Simulation summary

Q: What does vdW-DF2 give for Ba2HFCl2 (space group P-4m2)?
A: The mean electron effective mass is 0.60 m_e.

Task: estimate the r²SCAN result for RbCd$_{3}$ZnPAs$_{2}$ (space group Pmm2).
Answer: theoretical smallest direct gap 0.529 eV

Q: What does SOGGA give for TaNbSi$_{3}$As (space group Cm)?
A: The formation energy is -0.3 eV/atom.

Q: What does MS-PBEl give for chalcopyrite CuBS$_{2}$ (under biaxial strain of +1% in the (110) plane)?
A: The volume is 14 Å³/atom.

Q: What does GGA-PBEsol give for AuCuGa$_{2}$O$_{4}$ (space group P$\bar{6}$m2) (remark: doubtful: the gap is so narrow that the bands may be inverted)?
A: The hole mass (harmonic mean over directions) is 0.415 m_e.

Task: estimate the GGA-PBEsol result for Nb$_{8}$NiRu$_{3}$ (space group C2/m) (remark: doubtful: it relaxed to a cell whose proportions differ from the given one's by over 8%).
Answer: theoretical band gap 0.0 eV

Task: estimate the GGA-PBEsol result for Al$_{2}$NP (space group Pmc2$_{1}$) (ε_[010] = -4.5%, uniaxial).
Answer: volume 14 Å³/atom

Q: What does rev-vdW-DF2 give for Sc$_{2}$Cu$_{3}$Zn (space group P$\bar{3}$m1) (lattice parameters set to Sc$_{2}$Ir$_{3}$Zn values)?
A: The density of states within about 0.2 eV of the Fermi level is 0.635 states/eV per atom.

Task: estimate the GGA-PBEsol result for Ti$_{6}$C$_{5}$ (space group C2/m).
Answer: phonon-limited resistivity at 300 K 16 μΩ cm

Task: estimate the GGA-PBEsol result for MgLi$_{2}$SiSSe$_{3}$ (space group Cm).
Answer: static dielectric constant 7

Q: What does BEEF-vdW give for K$_{2}$CoO$_{2}$F (space group P$\bar{3}$m1)?
A: The mean electron effective mass is 4.21 m_e.

Task: estimate the GGA-PBEsol result for TiCd2 (space group P6/mmm).
Answer: longitudinal speed of sound in a polycrystal 4.455 km/s, transverse speed of sound in a polycrystal 2.441 km/s and elastic Debye temperature 304.8 K

Q: What does vdW-DF3-opt1 give for ordered Ga$_{2}$S$_{2}$Te$_{0.5}$Se$_{0.5}$ (space group Imm2)?
A: The mean electron effective mass is 0.41 m_e.

Q: What does HSE give for NbV2Mo3 (space group C2/m) (remark: without LO-TO splitting)?
A: The highest zone-center phonon frequency is 279 cm-1.

Task: estimate the PBEsol+D4 result for GaB$_{3}$N$_{4}$ (space group P$\bar{4}$3m).
Answer: mean electron effective mass 0.50 m_e

Task: estimate the TM result for ordered In$_{0.75}$Ga$_{0.25}$P$_{0.75}$As$_{0.25}$ (space group Pm) (under biaxial strain of -2.25% in the (001) plane) (remark: doubtful: the cell isn't fully relaxed).
Answer: volume 24 Å³/atom

Task: estimate the HSE result for Be2Ge2PBiAs2 (space group C2).
Answer: theoretical band gap 0.8 eV

Q: What does PET-MAD-S 1.6 (machine-learned potential) give for HfAuIn (space group P4/nmm) (remark: without LO-TO splitting)?
A: The highest zone-center phonon frequency is 156 cm-1.

Q: What does PBEsol+SOC give for MgGa3 (space group Pm-3m) (remark: doubtful)?
A: The mean Fermi velocity is 12.21 10⁵ m/s.

Q: What does GGA-PBEsol give for Ag$_{2}$SrSnCl$_{6}$ (space group R3)?
A: The static dielectric constant is 13.

Q: What does r²SCAN give for KZnSb (space group P63/mmc)?
A: The lowest optical phonon at the zone centre (negative if imaginary) is 39.01 cm⁻¹, the mean lattice thermal conductivity at 300 K is 3.431 W/(m K), the lattice thermal conductivity along the c axis at 300 K is 0.932 W/(m K) and the mean lattice thermal conductivity at 300 K with a single isotope of each element is 3.501 W/(m K).

Q: What does r²SCAN give for Sr4CdPbP2As2 (space group Pm)?
A: The hole mass (harmonic mean over directions) is 0.323 m_e.

Task: estimate the PET-OMat-S (machine-learned potential) result for KCuSe (space group P6$_{3}$/mmc).
Answer: formation energy -0.7 eV/atom

Task: estimate the MACE-MPA-0 (machine-learned potential) result for Nb$_{3}$V$_{3}$C$_{2}$N$_{4}$ (space group P3m1).
Answer: shear modulus (Hill average) 73.66 GPa, Young's modulus (Hill average) 202.7 GPa, elastic constant C11 352.4 GPa, elastic constant C12 241.2 GPa, elastic constant C13 218.8 GPa and elastic constant C33 390.3 GPa

Q: What does r²SCAN give for MgBeGe2P4 (space group I-4) (-2.4% biaxial strain in the (001) plane)?
A: The lattice constant a is 5.297 Å, the lattice constant c is 10.94 Å, the density is 3.272 g/cm³, the mean distance to the nearest neighbour is 2.254 Å, the shortest distance from Ge to its first shell of neighbours is 2.320 Å and the longest distance from Ge to its first shell of neighbours is 2.336 Å.

Task: estimate the PET-MAD-S 1.6 (machine-learned potential) result for Ti3MoCN3 (space group R3m).
Answer: formation energy -1.4 eV/atom

Task: estimate the r²SCAN result for Ge$_{3}$Sn$_{4}$ (space group R3m).
Answer: density 5.510 g/cm³, mean distance to the nearest neighbour 2.634 Å, lattice constant a 4.383 Å, lattice constant c 75.28 Å and mean distance from the Sn site to its 4 nearest neighbours 2.734 Å

Task: estimate the GGA-PBEsol result for Sc$_{2}$PS (space group C2/m).
Answer: density of states within about 0.4 eV of the Fermi level 0.369 states/eV per atom and highest zone-centre vibration of the computed cell 361.8 cm⁻¹

Q: What does B1WC give for CsPO$_{3}$ (space group Immm)?
A: The theoretical band gap is 6.4 eV.

Task: estimate the r²SCAN result for B2 RuAl (space group Pm-3m) (-3% uniaxial strain along [111]).
Answer: lattice constant a 2.967 Å, density 8.147 g/cm³, mean distance to the nearest neighbour 2.505 Å, shortest distance from Al to its first shell of neighbours 2.505 Å, longest distance from Al to its first shell of neighbours 2.591 Å and mean transverse strain 0.724 %
In the lab, unstrained RuAl (Pm-3m) shows a = 2.992 Å (diffraction). In the lab, unstrained RuAl (B2, Pm-3m) shows a density of 7.95 g/cm³.

Task: estimate the r²SCAN result for TaNbFe (space group Imma).
Answer: density of states within about 0.2 eV of the Fermi level 0.929 states/eV per atom, shear modulus (Hill average) 71.22 GPa, Young's modulus (Hill average) 192.7 GPa, Poisson's ratio (Hill average) 0.353, longitudinal speed of sound in a polycrystal 5.160 km/s and transverse speed of sound in a polycrystal 2.462 km/s

Task: estimate the TM result for RbK2NaCl4 (space group P2/m).
Answer: hole mass (harmonic mean over directions) 1.557 m_e